Formula	Symmetry	Case	experiment	Theory	Remark	ΔHf [eV per atom]
Hf2ZrTiO8	P2/m	-	-	vdW-DF-C09	doubtful: it includes the strain energy of another functional's geometry	-3.62
titanium platinum nickel silicide (Ti₂PtNiSi₂)	P2₁/m	-	-	GGA-PBE	doubtful: it includes the strain energy of another functional's geometry	-0.91
yttrium orthoaluminate	R32	-	YAlO3 (perovskite, Pnma): formation enthalpy = -1813.4 kJ/mol (298 K)	rSCAN	doubtful: it includes the strain energy of another functional's geometry	-3.45
L12 CuPt3	Pm-3m	-	-	DFT-LDA	-	-0.11
ordered InSe₀.₅S₀.₅	R3m	free-standing 2D crystal, 1L	-	MACE-MPA-0+D3(BJ) (machine-learned potential)	-	-0.49
β-alane	-	-	formation enthalpy = -8.001 kJ/mol (powder, DSC)	GGA-PBE	-	-0.01
PtGe2	Pnnm	-	-	GGA-PBE	doubtful: it includes the strain energy of another functional's geometry	-0.33
NiCoPt₂Ir₄Si₈	Cm	-	-	SevenNet-l3i5 (machine-learned potential)	-	-0.65
ZrHf₂S₄Se₂	C2/m	-	-	DFT-LDA	-	-1.58
ordered Hf₀.₅Ti₀.₅O₂	I4̄m2	-	HfTiO4 (orthorhombic alpha-PbO2 type, disordered, Pbcn): formation enthalpy = -2034 kJ/mol, or -3.513 eV/atom (powder, 298 K, oxide-melt solution calorimetry with tabulated oxide enthalpies)	GGA-PBE	-	-3.30
P2TaNbO8	Immm	-	-	r²SCAN	-	-2.14
delafossite copper indium oxide	-	-	-	SevenNet-0 (machine-learned potential)	-	-1.18
AlGa₃In₃BN₈	Cm	-	-	r2SCAN+rVV10	doubtful: it includes the strain energy of another functional's geometry	-0.43
As2O3	Fdd2	-	As2O3 (phase not stated): formation enthalpy = -157 kcal/mol (298 K)	PBE+D2	-	-1.13
ordered Hf₀.₅Zr₀.₅TaSe₄	-	free-standing 2D crystal	-	r²SCAN	-	-1.18
cesium thallium indium iodide (Cs₄TlIn₃I₈)	P3̄m1	-	-	GGA-PBE	-	-1.11
ordered Au₂As₀.₅P₂.₅	Cm	-	-	GGA-PBEsol	-	-0.11
ordered In₀.₂₅Ga₀.₅Al₀.₂₅P	C2	-	-	r2SCAN+D3(BJ)	doubtful: it includes the strain energy of another functional's geometry	-0.51
ordered Zn₀.₇₅Cd₀.₂₅O	P4̄3m	-	-	MACE-MPA-0 (machine-learned potential)	-	-1.44
sodium lithium cadmium bromide (Na₃Li₃CdBr₈)	C2/m	-	-	GGA-PBEsol	-	-1.52
ordered Mg₀.₅Zn₀.₅O	P3m1	-	-	GGA-PBE	doubtful: it includes the strain energy of another functional's geometry	-2.04
BiSbTe₃	P2/m	free-standing 2D crystal, 1L	-	DFT-LDA	doubtful: it includes the strain energy of another functional's geometry	-0.10
MgAg intermetallic	R3̄m	-	MgAg (Pm-3m): formation enthalpy = -36.9 kJ/mol, or -0.1912 eV/atom (273 K, tin solution calorimetry)	GGA-PBE	doubtful: it includes the strain energy of another functional's geometry	-0.08
V2NbTe6	C2/m	-	-	revPBE	doubtful: it includes the strain energy of another functional's geometry	-0.35
W4As4I3Br	Pm	-	-	r2SCAN+D3(BJ)	-	0.10
NiCoGeSi	P2₁	-	-	SevenNet-l3i5 (machine-learned potential)	-	-0.38
hafnium zirconium tungsten nitride (Hf₂ZrW₃N₆)	P3	-	-	GGA-PBE	doubtful: it includes the strain energy of another functional's geometry	-1.08
TiGeSi	F222	-	-	PET-OMAD-S (machine-learned potential)	-	-0.58
Mg₃CaLiB₃N₆	R3̄m	-	-	r²SCAN	-	-1.05
wurtzite MgTe	P63mc	-	formation enthalpy = -208 kJ/mol (wurtzite (B4), 298 K)	r2SCAN+D3(BJ)	doubtful: it includes the strain energy of another functional's geometry	-1.03
ordered HfS₁.₂₅Se₀.₅Te₀.₂₅	Cm	-	-	PET-MAD-S 1.6 (machine-learned potential)	-	-1.65
ordered HgIn₁.₅Ga₀.₅Se₄	C2	-	-	DFT-LDA	doubtful: it includes the strain energy of another functional's geometry	-0.43